According to r2SCAN+U, CsSnVF6 in Imma has a theoretical Eg of 1.77 eV.

According to hybrid DFT (HSE06), Rb2BaW2O8 in R-3m has a theoretical Eg of 6.46 eV.

According to DD-RSH-CAM, (NH4)2S4 in C2 has a theoretical Eg of 4.54 eV.

At the DFT (r2SCAN) level, MnNiPd in I4mm shows a theoretical Eg of 0.00 eV.

According to DFT (r2SCAN), SrAgGe in Imm2 has a theoretical Eg of 0.00 eV.

According to hybrid DFT (HSE06), Ba2O(O2) in P-6m2 has a theoretical Eg of 2.80 eV.

According to hybrid DFT (HSE06), wurtzite CdO in P63mc has a theoretical Eg of 1.11 eV. In experiments on CdO (Fm-3m), the band gap is 0.8 eV.

According to r2SCAN+U, NaMnO2 in Cmcm has a theoretical Eg of 2.19 eV.

At the r2SCAN+U level, InF in P4/nmm (NSP calculation) shows a theoretical Eg of 0.00 eV.

At the hybrid DFT (HSE06) level, Tl2OF2 in Pnma shows a theoretical Eg of 2.42 eV.

At the DFT (r2SCAN) level, TlMn4AsS3 in Amm2 shows a theoretical Eg of 1.13 eV.

At the hybrid DFT (HSE06) level, YMoIBr5 in F222 shows a theoretical Eg of 3.32 eV.

According to hybrid DFT (HSE06), TlCu2InSe4 in I-4 has a theoretical Eg of 0.18 eV.

According to DFT (PBE), Hf2MnCo3 in R-3m has a theoretical Eg of 0.00 eV.

At the GW (G₀W₀@HSE06) level, BiClF8 in Cmcm shows a theoretical Eg of 7.15 eV.

At the GW (G₀W₀@r2SCAN) level, RbKSe in Pnma (start: r²SCAN) shows a theoretical Eg of 4.02 eV.

According to hybrid DFT (HSE06), Cd(OH)F·2H2O in Cm has a theoretical Eg of 4.71 eV.

At the GW (G₀W₀@r2SCAN) level, Ge3N4 in C2/m (start: r²SCAN) shows a theoretical Eg of 2.82 eV.

At the hybrid DFT (HSE06) level, InPS4 in I-4 shows a theoretical Eg of 3.46 eV. Experiment gives InPS4 (I-4) a band gap of 3.44 eV.

According to hybrid DFT (HSE06), YCuMgSeS2 in Cmcm has a theoretical Eg of 1.99 eV.

According to r2SCAN+rVV10, BiZnO2I in Amm2 has a theoretical Eg of 2.14 eV.

At the GW (G₀W₀@HSE06) level, K4ZnP2 in R-3m (start: HSE06) shows a theoretical Eg of 2.32 eV.

At the hybrid DFT (HSE06) level, LiAgF4 in C2/m shows a theoretical Eg of 3.30 eV.

According to DFT (r2SCAN), K3PdO2 in C2/m has a theoretical Eg of 0.41 eV.